formula & space group & system & theory & remark & result & observed \\
\hline
Y3InO6 & R-3 & neutral point defect V_In, In-rich & r2SCAN & - & formation energy 9.02 eV & - \\
K2MnAs2 & Ibam & - & r2SCAN & - & E_f -0.53 eV/atom & - \\
MnGa2 & P4/mmm & (100) surface plane & r2SCAN & on (100), nearest to Mn & r2SCAN activation energy for H2 dissociation from the gas phase 0.037 eV; r²SCAN transition state energy for dissociative chemisorption of H2 0.04 eV & - \\
Sc5As2S & Pnma & - & r2SCAN & - & volume 18.9 Å^3/atom & - \\
fcc copper & - & no spin & r2SCAN+rVV10 & - & ρ_calc 9.34 g cm⁻³; cohesive energy Ec 4.13 eV/atom; D(EF) 0.283 per eV per atom & Cu (Fm-3m): cohesive energy 3.51 eV per atom (with the zero-point energy taken out); Cu (cubic, Fm-3m): density 8.96 g/cm³ (298 K) \\
AuInSe2 & I-42m & (001) surface & r2SCAN & - & surface energy γ 0.09 J/m^2 & - \\
MnIrSi & Pnma & - & r2SCAN & - & transport spin polarization (negative if minority spins dominate) 0.00 %; lowest intraband plasma frequency over all polarization directions 0.47 eV; ωp (maximum over directions) 0.53 eV; bulk resistivity times mean free path, ρ0λ 411.7 10⁻¹⁶ Ω m²; (ρλ)_min (best transport axis) 379.0 10⁻¹⁶ Ω m²; ρλ along the worst axis 449.9 10⁻¹⁶ Ω m² & - \\
weberite Naples yellow & Ima2 & - & HSE06 & - & computed E_gap 3.23 eV & - \\
CaB2C4 & Amm2 & - & r2SCAN+rVV10 & - & modulus of elasticity in shear 87 GPa; Young's modulus 219 GPa & - \\
FeO & C2/c & - & r2SCAN+U & - & ΔG_OH* 0.59 eV; η_OER 0.88 V; reaction Gibbs energy ΔG of the OH-to-O step 2.11 eV; absolute deviation of ΔG_O − ΔG_OH from 1.6 eV 0.51 eV & - \\
A15 Nb3Os & - & (100) surface plane & PBEsol & - & surface energy γ 2.93 J/m^2 & - \\
ThCd3 & P63/mmc & (21-30) surface & r2SCAN & - & WF 4.03 eV & - \\